Q: What does DFT-r2SCAN give for TiPt₂Cu [Pmmn, No. 59]?
A: The bulk modulus K is 222 GPa.

Task: estimate the r²SCAN+rVV10 result for Mg₂P₂Se₆ [R3̄, No. 148].
Answer: bulk modulus K 28 GPa

Task: estimate the DFT-r2SCAN result for TiMoB [Cmcm].
Answer: bulk modulus K 233 GPa

Q: What does DFT-r2SCAN give for MgBeO₂ [Pna2₁, No. 33]?
A: The bulk modulus K is 167 GPa.

Task: estimate the r²SCAN+rVV10 result for Ga₂AlAsSe₃ [Cm, No. 8].
Answer: bulk modulus K 47 GPa

Q: What does r²SCAN+rVV10 give for TlCaBr₃ [Cmcm, No. 63]?
A: The bulk modulus K is 26 GPa.

Task: estimate the DFT-r2SCAN result for Ni5O4(AsO4)2 [C2/m].
Answer: bulk modulus K 119 GPa

Q: What does DFT-PBEsol give for Ta₄CN [C2/m, No. 12]?
A: The bulk modulus K is 281 GPa.

Q: What does DFT-r2SCAN give for Hf5Zr3N2 [Ibam]?
A: The bulk modulus K is 133 GPa.

Q: What does DFT-r2SCAN give for InMo₆S₈ [R3̄, No. 148]?
A: The bulk modulus K is 71 GPa.

Q: What does DFT-r2SCAN give for PbBiNi2O6 [R3]?
A: The bulk modulus K is 136 GPa.

Task: estimate the r²SCAN+rVV10 result for Ag₂CdGeTe₃Se [Cm, No. 8].
Answer: bulk modulus K 45 GPa

Task: estimate the r²SCAN+rVV10 result for La₄Sb₂Te [I4̄2d, No. 122].
Answer: bulk modulus K 61 GPa

Q: What does r²SCAN+rVV10 give for Mg2Ag5Zn5 [C2/m]?
A: The bulk modulus K is 95 GPa.

Task: estimate the DFT-r2SCAN result for Na₂HgSnS₄ [I4̄, No. 82].
Answer: bulk modulus K 31 GPa

Q: What does DFT-r2SCAN give for CsHgScTe₃ [Cmcm, No. 63]?
A: The bulk modulus K is 21 GPa.

Task: estimate the DFT-r2SCAN result for CoGe₂ [Cmce, No. 64].
Answer: bulk modulus K 145 GPa

Task: estimate the r²SCAN+rVV10 result for LiEu₂Mg [P4/mmm, No. 123].
Answer: bulk modulus K 19 GPa

Task: estimate the DFT-r2SCAN result for Ba₂Ni [C2/m, No. 12].
Answer: bulk modulus K 11 GPa

Q: What does DFT-r2SCAN give for RuIr [P6̄m2, No. 187]?
A: The bulk modulus K is 361 GPa.

Task: estimate the r²SCAN+rVV10 result for alpha-ZnP₂.
Answer: bulk modulus K 80 GPa
Experimentally, it has a bulk modulus of 63.6 GPa (by ultrasound, on a single crystal).

Task: estimate the DFT-r2SCAN result for Sr₃PtZn₂ [Pnma, No. 62].
Answer: bulk modulus K 29 GPa

Q: What does r²SCAN+rVV10 give for FeAl₃ [P4₂/mnm, No. 136]?
A: The bulk modulus K is 122 GPa.

Q: What does DFT-r2SCAN give for CuGa₅Se₈ [P4̄2m, No. 111]?
A: The bulk modulus K is 46 GPa.

Q: What does r²SCAN+rVV10 give for BiNi₂InO₆ [R3, No. 146]?
A: The bulk modulus K is 167 GPa.

Task: estimate the r²SCAN+rVV10 result for NaTaN2 [R-3m].
Answer: bulk modulus K 151 GPa

Task: estimate the r²SCAN+rVV10 result for Sm₁₆OsZn₇Sb₃₂ [I4̄2m, No. 121].
Answer: bulk modulus K 68 GPa

Task: estimate the DFT-r2SCAN result for alpha-quartz-type GaAsO4 [P3121].
Answer: bulk modulus K 38 GPa

Task: estimate the r²SCAN+U result for Cd₂FeSbO₆ [R3, No. 146].
Answer: bulk modulus K 157 GPa

Q: What does DFT-r2SCAN give for Ni5Ir4 [I4/mmm]?
A: The bulk modulus K is 275 GPa.

Task: estimate the DFT-r2SCAN result for TiCd₅ [Cmmm, No. 65].
Answer: bulk modulus K 70 GPa

Task: estimate the DFT-r2SCAN result for Cu₃Pt₃S₈ [R3̄m, No. 166].
Answer: bulk modulus K 59 GPa